[HSEsol] alpha-MoNa₂O₄: E_form = -2.09 eV atom⁻¹; vs measured: formation enthalpy -1469 kJ/mol, or -2.175 eV/atom (298 K, Barin's thermochemical tables)
[PBE0] monoclinic GaTe: E_form = -0.48 eV atom⁻¹; vs measured: formation enthalpy -78 kJ/mol (298 K, calorimetry)
[MS2] Hf2Au in I4/mmm: E_form = -0.46 eV atom⁻¹
[r2SCAN0] Co2TiSi in Fm-3m: E_form = -0.72 eV atom⁻¹; vs measured: formation enthalpy -245.6 kJ/mol (powder, 298 K, high-temperature direct synthesis calorimetry)